Calculated properties

Ag2CuSnTe4 (Ama2) / PET-OMat-S (machine-learned potential) / ΔH$_{f}$: -0.1 eV/atom
Fe4Co2PtNi3 (Amm2), at 6 GPa / r²SCAN / average volume per atom: 11 Å3/atom
HfTi$_{2}$Mo$_{2}$N$_{5}$ (R3m, no. 160) / HSE / DOS within ~0.2 eV of E$_{F}$: 0.363 states/eV per atom
CdI2-type FeBr2 (P-3m1), spins parallel / rVV10 / average volume per atom: 25 Å3/atom; vs observed: FeBr2 (P-3m1): volume = 25.63 Å³/atom (293 K, diffraction)
CuBiW$_{2}$O$_{8}$ (P1, no. 1), at 10 GPa / sX-LDA / calculated E$_{g}$: 1.4 eV; vs observed: CuBiW2O8 (P1) at ambient pressure: band gap = 1.8 eV (powder, UV-visible absorption)
Ga$_{5}$N$_{3}$As$_{2}$ (I4/mmm, no. 139) / r²SCAN / ΔH$_{f}$: 0.3 eV/atom
NiCu2Sn4 (R-3m) / MACE-MPA-0 (machine-learned potential) / lowest zone-center optical phonon frequency (negative if imaginary): 58.84 cm-1
C2H6Cl5SeTa (Cmc21), -1% biaxial strain in the (001) plane / rVV10 / average volume per atom: 17 Å3/atom
Au$_{3}$Cu (Pmmn, no. 59) / r²SCAN / ΔH$_{f}$: 0.0 eV/atom; vs observed: Au3Cu (phase not stated): formation enthalpy = -16.1 kJ/mol (298 K)
CaCu$_{2}$SiTe$_{3}$S (Pc, no. 7) / GGA-PBEsol (remark: doubtful) / hole conductivity effective mass (directional harmonic mean): 0.360 m₀
Ca2MnO3 (Immm), +1.2% uniaxial strain along [010] / GGA-PBEsol / magnetic moment per atom: 0.0 μ_B/atom
Ti$_{3}$SnO$_{8}$ (P2, no. 3), +0.75% uniaxial strain along [100] / GFN1-xTB (tight binding) / electron effective mass: 2.57 m₀